AgAu (space group P4/nmm, #129), 4:4 superlattice
functional: EAM (force field)
volume: 17.4 Å³/atom

CsBiTe2 (space group R3m)
functional: PBEsol
volume: 39.8 Å³/atom

CuInSSe (space group Pmm2, #25), 3:3 superlattice
functional: r2SCAN
mean distance from Se to its 4 nearest neighbours: 2.514 Å

Ge2STe (space group Pm, #6)
functional: r2SCAN+rVV10
volume: 25.7 Å³/atom

As2CrMn (space group Pmn21, #31)
functional: optB86b-vdW
density of states within about 0.4 eV of the Fermi level: 0.715 states/eV per atom
spin polarisation near the Fermi level: -8.58 %
largest spin moment on one atom: 2.060 μB

Mg4S2SeTe (space group P-4m2, #115)
functional: AM05
formation energy: -1.15 eV/atom

MnP-type IrSi (space group Pnma)
functional: PET-OMat-S (machine-learned potential)
volume: 14.5 Å³/atom
experiment: volume 13.99 Å³/atom (diffraction)

NbTaCo3Ag (space group R3m)
functional: PBEsol
formation energy: 0.13 eV/atom